Simulation summary

compound, space group, case, experiment, method, remark, result
Rb2SiH6, Fm-3m, -, -, HSE06, -, theoretical lowest direct bandgap 3.567 eV; hole conductivity effective mass (directional harmonic mean) 1.419 m_e
K3ScH2F4, C2/m, -, -, vdW-DF-C09, -, theoretical lowest direct bandgap 3.720 eV
NiPbH6, R-3m, under biaxial strain of +1.2% in the (10-10) plane, -, LDA, -, theoretical lowest direct bandgap 2.198 eV
LiCaLuF6, P3, "ε_[1-100] = +1.6%, uniaxial", -, RS-DDH, -, theoretical lowest direct bandgap 12.42 eV
NaBrF6, R-3m, -, -, LDA, -, theoretical lowest direct bandgap 3.411 eV
Sb2O5, C2/c, -, -, HSE06, -, theoretical lowest direct bandgap 2.252 eV
Mg8TiSi3S16, Pm, -, -, HSE06, -, theoretical lowest direct bandgap 3.306 eV
CH4N2Se, Pmc21, under 3 GPa pressure, -, r²SCAN+D3(BJ), -, theoretical lowest direct bandgap 3.043 eV
Cd3Hg2S5, Imm2, +0.75% biaxial strain in the (001) plane, -, HSE06, -, theoretical lowest direct bandgap 1.311 eV; strain energy 0.372 meV atom⁻¹; average in-plane stress (tensile positive) 0.359 GPa
ZnSiP2, Pna21, "ε_[100] = +0.75%, uniaxial", "unstrained ZnSiP2 (chalcopyrite, I-42d): smallest direct gap 2.98 eV (A transition, pseudodirect material)", HSE06, -, theoretical lowest direct bandgap 2.377 eV; median optical excitation energy 5.510 eV; strain energy 0.604 meV atom⁻¹; longitudinal stress in uniaxial tension (+) or compression (−) 1.157 GPa
Ru2SiGe, P21, -, "RuSi0.5Ge0.5 (alloy, P213): band gap 0.2 eV (electrical transport)", LDA+SOC, doubtful: the gap is so narrow that the bands may be crossed or inverted, theoretical lowest direct bandgap 0.182 eV
SrInGaO4, Imma, -, -, GW (G0W0@HSE06), -, theoretical lowest direct bandgap 3.917 eV
Ba2MgUO6, Fm-3m, +2% biaxial strain in the (111) plane, -, HSE06, -, theoretical lowest direct bandgap 3.910 eV
BeAg2SnSe4, I-42m, +2% biaxial strain in the (001) plane, -, HSE06, -, theoretical lowest direct bandgap 0.665 eV
Sc2Si4O11, P-1, +0.8% uniaxial strain along [100], -, DSH, -, theoretical lowest direct bandgap 8.438 eV
BiGaSeO6, P312, in the BiGaTeO6 lattice, -, r2SCAN, doubtful: two programs disagree under PBEsol, theoretical lowest direct bandgap 1.997 eV